formula	space group	functional	formation enthalpy [eV atom⁻¹]	observed
cubic CuS (copper monosulfide)	F-43m, cubic	r²SCAN	-0.28	CuS (hexagonal, P63/mmc): formation enthalpy -53 kJ/mol
hexagonal RuBe2	P-62m, hexagonal	r²SCAN	0.02	-
rhombohedral Pb3Bi2Se6	R-3m, rhombohedral	r²SCAN+rVV10	-0.56	-
Zr2Be3Si	P-6m2	r²SCAN	-0.49	-
tetragonal CaAuH	P4/nmm, tetragonal	r²SCAN	-0.67	-
cubic LuBe13	Fm-3c, cubic	r²SCAN	-0.19	-
cubic Ba2TiSnO6	Fm-3m, cubic	HSE06	-2.74	-
cubic Ag3AsO4 (silver(I) arsenate)	P-43n, cubic	HSE06	-0.68	formation enthalpy -634 kJ/mol, or -0.8214 eV/atom (powder, 298 K, tabulated standard enthalpy)